DFT results

[LDA] 2H-AlP, +2% biaxial strain in the (0001) plane, other dimensions held: calculated band gap = 1.7 eV; vs experiment: unstrained AlP (zincblende, F-43m): band gap 2.43 eV (300 K, indirect)
[evGW0@r2SCAN] Ga2AlInAs3Sb in Cm, -1% biaxial strain in the (100) plane: calculated band gap = 1.2 eV
[optB88-vdW] CoB (cobalt boride) in Cmcm, +2.25% shear strain between [010] and [100]: calculated band gap = 0.0 eV; vs experiment: unstrained CoB (Pnma): band gap 0 eV (a metal, no gap)
[HSE06] chalcopyrite MgSiP2 in I-42d: calculated band gap = 2.0 eV; vs experiment: band gap 2.2 eV
[HSE06] RuNiSi2 in Cm: calculated band gap = 0.0 eV
[HSE06] ordered Mg0.25Hg0.75Te in I-42m: calculated band gap = 0.7 eV
[DD-r2SCANH] ordered Ti0.5Hf0.5O2 in I41/a, on the lattice of TiGeO4: calculated band gap = 5.7 eV; vs experiment: Ti0.5Hf0.5O2 (orthorhombic, Pbcn): optical gap 3.42 eV (film, as deposited, indirect allowed transition, XPS Hf:Ti 0.48:0.52, optical absorption)
[OFR2] TeS2 in C2, +2.4% biaxial strain in the (100) plane: calculated band gap = 1.0 eV
[r2SCAN+D3(BJ)] Sn2ZrSe6 in R-3, -3.6% biaxial strain in the (0001) plane, other dimensions held: calculated band gap = 0.5 eV
[HSE06] In3GaAlSb5 (indium gallium aluminum antimonide) in Cm: calculated band gap = 0.7 eV
[PBEsol] MgHg6Se5Te2 in R3m, -0.8% biaxial strain in the (0001) plane: calculated band gap = 0.0 eV
[MS-B86bl] Mg3Sc4Hf intermetallic in P4/mmm: calculated band gap = 0.0 eV